Simulation summary

Within r2SCAN, TiTaNbC3 (I4mm) (-0.5% uniaxial strain along [110]) is found to have a volume of 11 Å³/atom.
LiMnS2 (R-3m) (biaxial ε∥ = -2.25%, (10-10) plane) was studied in PBEsol (remark: not the ground state), where its density of states within about 0.2 eV of the Fermi level equals 0.457 states/eV per atom, its mean Fermi velocity equals 3.223 10⁵ m/s, its spin polarisation near the Fermi level equals 70.49 % and its largest spin moment on one atom equals 3.666 μB.
Within SevenNet-l3i5 (machine-learned potential), ordered Al2Mg0.5Zn0.5O4 (F-43m) is found to have a volume of 10 Å³/atom.
Experimentally, Ni0.5Pt0.5 (alloy, Fm-3m) has a saturation moment per atom of 0.22 μB (average moment per atom). Within AM05, CuAu-type NiPt (remark: doubtful) is found to have a magnetic moment of 0.4 μB/atom.
SbB5N6 (R32) was studied in PBEsol (remark: doubtful), where its density of states within about 0.4 eV of the Fermi level equals 0.355 states/eV per atom.
Ni2AuSn (P4/mmm) was studied in PBE (remark: doubtful), where its energy relative to the Fm-3m order equals 16.06 meV/atom.
Within PBE, In7P6As (Imm2) (-1% uniaxial strain along [001]) is found to have a lattice constant a of 4.250 Å, a lattice constant b of 29.74 Å, a lattice constant c of 5.922 Å, a density of 4.723 g/cm³, a mean distance to the nearest neighbour of 2.581 Å and a shortest distance from P to its first shell of neighbours of 2.572 Å.
SiGe (Pmma) (-1% biaxial strain in the (100) plane) was studied in LDA, where its volume equals 20 Å³/atom.
Within CHGNet 0.3.0 (machine-learned potential), CoPd3Cu2Sn6 (P-3m1) (uniaxial strain ∥ [0001]: -2%) is found to have a volume of 20 Å³/atom.
Within B3LYP, β-Y2Si2O7 is found to have a calculated band gap of 6.9 eV.
Within PET-OMAD-S (machine-learned potential), Al2NP (P-4m2) (+1.6% biaxial strain in the (110) plane) is found to have an energy relative to the unstrained cell of 4.452 meV/atom and a mean in-plane stress, positive in tension of 2.998 GPa.
Within PET-OMAD-S (machine-learned potential), ordered Ti2In0.5Al0.5N (P-6m2) (biaxial ε∥ = +1.2%, (11-20) plane) is found to have an energy relative to the unstrained cell of 3.435 meV/atom and a mean in-plane stress, positive in tension of 3.377 GPa.